- GaAlSb2 (P3m1), (11-20) surface, 8.8 Å film: PBE0@PBE ionization energy 5.53 eV
- monoclinic ordered SnS1.25Se0.75 (Cm), neutral interstitial Sn, 24 atoms per supercell, pure elements as reference: PBEsol E_f -0.35 eV
- ZrTiSi2 (Pmn21), (100) surface, 7.5 Å film: PBE mean nearest-neighbour distance 2.508 Å, z_max − z_min of the slab's atomic positions 5.761 Å, shortest interatomic distance d_min 2.390 Å
- B1 ZrN, substitutional W on the Zr site, substitution level 1/16: r2SCAN (remark: doubtful) N(E) within ~0.4 eV of E_F 0.316 states/eV per atom
- CoAl2O4 spinel, neutral Al vacancy defect, 28 atoms/cell: AM05 (remark: doubtful) net spin magnetic moment per cell 0.001 μB, largest atomic spin magnetic moment 2.798 μB
- zincblende CuBr(110) surface, 10.1 Å thick film: PBE E_surf 0.02 J/m2
- monoclinic Lu2Si2O7(110) surface (C2/m), 15.8 Å thick film: PBE theoretical minimum direct band gap 4.239 eV [lab value: bulk Lu2Si2O7 (C2/m): optical gap = 7.15 eV (10 K, exciton peak in synchrotron VUV luminescence excitation)]
- hexagonal ordered Ta0.5Nb0.5Co3 (P-6m2), neutral O interstitial defect, 24 atoms/cell: optB88-vdW+U N(E) within ~0.4 eV of E_F 0.774 states/eV per atom